DFT results

With DFT-HSE06, we obtain for a Li atom occupying a Ge lattice site in A15 niobium-germanium (doped with 6.25% lithium) (remark: doubtful: the average over energy may be far from the value at the Fermi level itself, and can even change the other way) a density of states N(E) averaged over approximately E_F ± 0.4 eV of 0.787 states/eV per atom.
With r²SCAN+SOC, we obtain for a neutral vacant Y site in YHfGe (P4/nmm) (24-atom supercell) a density of states N(E) averaged over approximately E_F ± 0.4 eV of 0.752 states/eV per atom.
With DFT-r2SCAN, we obtain for a film with its surfaces parallel to the (10-10) planes of Y3PTe2 (slab thickness of about 11 Å, indexed in the ordered cell, Te atoms nearest the surface replaced with Se) a density of states N(E) averaged over approximately E_F ± 0.2 eV of 0.490 states/eV per atom.
Calculations on the (110) surface of Y5PdCu4 (P4/mmm) (9.7 Å slab) with HISS yield a work function Φ of 3.24 eV.
With DFT-PBEsol, we obtain for Mn3Fe3Ni4 (P4/mmm) (remark: doubtful) an a of 2.440 Å, a c-axis lattice parameter of 17.70 Å, a density of 8.936 g/cm3, an avg. NN distance r_NN of 2.437 Å and a shortest interatomic contact of 2.431 Å.
With DFT-PBEsol, we obtain for a Cd atom occupying a Tl lattice site in PdAgTl2Cl6 (I4/m) (1-in-6 replacement) an energy of substitution of 0.18 eV.
With r²SCAN+rVV10, we obtain for the (10-11) surface of SrMn2F6 (P-31m) (10.5 Å slab) (remark: doubtful: the result may have an error that comes from the set-up or the analysis) a largest on-site spin moment of 4.421 μ_B.
Calculations on a film with its surfaces parallel to the (10-10) planes of Ca3PtAl3Sn2 (slab thickness of about 12 Å, indexed in the ordered cell, Ca atoms nearest the surface replaced with Mg) with DFT-PBEsol yield a density of states N(E) averaged over approximately E_F ± 0.2 eV of 0.386 states/eV per atom.
Calculations on the (100) surface of ThCr2Si2-type TbFe2Ge2 (I4/mmm) (7.9 Å film) with BEEF-vdW yield a work function Φ of 4.28 eV.
Calculations on YPd2Zn4 (P4_2/mnm) with PET-OMat-S (machine-learned potential) yield a lowest zone-center optical phonon frequency (negative if imaginary) of 43.05 cm⁻¹.
Calculations on the (010) surface of HfZr2Rh2NiAl3 (Amm2) (12.1 Å slab) with vdW-DF3-opt1 (remark: doubtful: it includes the strain energy of another functional's geometry) yield a surface energy per unit area of 2.25 J/m^2.
With r²SCAN+rVV10, we obtain for the (11-20) surface of Si4CGe3 (P3m1) (7.4 Å slab) a calculated band gap of 0.63 eV.
Calculations on LaScRu2O6 (R3) with DFT-r2SCAN yield a calculated band gap of 0.00 eV.
With MS-B86bl, we obtain for Si4GeCSn2 (Pm) a density of states N(E) averaged over approximately E_F ± 0.4 eV of 0.126 states/eV per atom.
Calculations on a neutral H interstitial defect in Hf3Zr4N7 (C2/m) (42-atom supercell) with DFT-r2SCAN yield a density of states N(E) averaged over approximately E_F ± 0.4 eV of 0.303 states/eV per atom.
Calculations on the (101) surface of VIr2 (I4_1/amd) (3.7 Å slab) with vdW-DF2 (remark: doubtful: it includes the strain energy of another functional's geometry) yield a surface energy per unit area of 2.21 J/m^2.
With r²SCAN+D3(BJ)-ATM, we obtain for PdGa (P213) a calculated band gap of 0.00 eV.
Calculations on an Ag atom occupying a Pt lattice site (site 2 of 2) in La3IrPt2 (C2/m) (1-in-12 replacement) with DFT (LDA) yield a density of states N(E) averaged over approximately E_F ± 0.4 eV of 0.627 states/eV per atom.
Calculations on RhPdCuIn (F-43m) with PET-OMat-S (machine-learned potential) yield a G_H of 46.73 GPa, a polycrystalline Young's modulus (Hill) of 127.0 GPa, an elastic constant C11 of 176.8 GPa, an elastic constant C12 of 137.5 GPa, an elastic constant C44 of 82.39 GPa and a ν_H of 0.359.
Calculations on an isolated sheet of Zr2S3Se (C2/m) (1L) with rVV10 yield an ionization potential (IP) of 6.22 eV. As measured, ZrS1.5Se0.5 (alloy, P-3m1) has an ionisation energy of 6.74 eV ((001) face, photoemission threshold).
With DFT-r2SCAN, we obtain for a Lu atom occupying a Zr lattice site in K2PbZrTe4 (P2/m) (1-in-4 replacement) (remark: doubtful) an energy of substitution of -0.76 eV.
With r²SCAN+SOC, we obtain for the (010) surface of CaMg2Rh (Pnma) (3.9 Å slab) a density of states N(E) averaged over approximately E_F ± 0.2 eV of 0.454 states/eV per atom.
With MACE-MPA-0 (machine-learned potential), we obtain for the (110) surface of K2YO6I (Fm-3m) (11.6 Å slab) a surface energy per unit area of 1.10 J/m^2.
With DFT-PBEsol, we obtain for the (100) surface of Zr2CoNi (P2_1/m) (9.8 Å slab) a density of states N(E) averaged over approximately E_F ± 0.2 eV of 0.909 states/eV per atom.
With SevenNet-l3i5 (machine-learned potential), we obtain for 2H-silver aluminate a V/N of 11.4 Å³/atom. Experimentally, AgAlO2 (P63/mmc) has a volume of 11.09 Å³/atom (diffraction).
Calculations on the (101) surface of Hf2Co2Au (P4/mbm) (10.2 Å film) with HISS yield a work function Φ of 3.67 eV.
With DFT (LDA), we obtain for a film with its surfaces parallel to the (10-10) planes of Ba2LaAg6 (thickness ≈ 7 Å, indexed as {11-20} in the underlying hexagonal cell) (remark: doubtful) a density of states N(E) averaged over approximately E_F ± 0.2 eV of 0.691 states/eV per atom.
Calculations on Hf2NbMo3 (R-3m) with TM yield a density of states N(E) averaged over approximately E_F ± 0.4 eV of 0.724 states/eV per atom.
With rMS-RPBEl, we obtain for a neutral Ag antisite on the Au site (next to 8 Ag and 4 Au) in Au3Ag2 (I4/mmm) (25-atom supercell) a density of states N(E) averaged over approximately E_F ± 0.4 eV of 0.249 states/eV per atom.
Calculations on a neutral vacant In site (next to 2 Al and 10 In) in In7Al (Fm-3m) (32-atom simulation cell, Al-rich chemical potentials) with DFT-PBEsol (remark: doubtful) yield an E_form of 0.24 eV.
Calculations on a Nb atom occupying a Ti lattice site in TiRuSi (Pnma) (1-in-8 replacement) with DFT-r2SCAN yield an energy of substitution of 0.51 eV.
With N12, we obtain for a Sn atom occupying a Bi lattice site in Pt5GaBi (P4/mmm) (1-in-4 replacement) (remark: doubtful: it includes the strain energy of another functional's geometry) an energy of substitution of -1.07 eV.